Computed values

Task: estimate the r2SCAN result for orthorhombic titanium technetium nitride (TiTcN₂) (Pmmn, #59).
Answer: bulk modulus 328 GPa

Q: What does r2SCAN+rVV10 give for CaSnN2 (Pna21)?
A: The bulk modulus is 98 GPa.

Task: estimate the r2SCAN result for rhombohedral magnesium boride (MgB) (R3̄m, #166).
Answer: bulk modulus 95 GPa

Q: What does r2SCAN+rVV10 give for monoclinic SiBr₂Cl₂ (C2/c, #15)?
A: The bulk modulus is 7 GPa.

Task: estimate the r2SCAN result for orthorhombic scandium osmium molybdenum oxide (Sc₁₅OsMo₈O₄₈) (Fmm2, #42).
Answer: bulk modulus 198 GPa

Task: estimate the r2SCAN result for HoVO4 (I41/a).
Answer: bulk modulus 164 GPa
In experiments on it, the bulk modulus is 160 GPa (powder, high-pressure XRD in argon).

Q: What does r2SCAN give for monoclinic Hg₃TeSe₂ (Cc, #9)?
A: The bulk modulus is 46 GPa.

Q: What does r2SCAN+U give for orthorhombic thallium manganese zirconium fluoride (TlMnZrF₇) (Cmcm, #63)?
A: The bulk modulus is 70 GPa.